Calculated properties

Cs4CdBi2Cl12 (R-3m) by B3LYP -> theoretical band gap 4.28 eV [measured: optical gap 3.33 eV (powder, diffuse reflectance)]
KVHFBr2 (Pmmm) by TASK -> mean density of states in a window of roughly ±0.2 eV centred on EF 0.407 states/eV per atom, degree of spin polarisation around EF 100 %, maximum site-projected spin moment 2.037 μ_B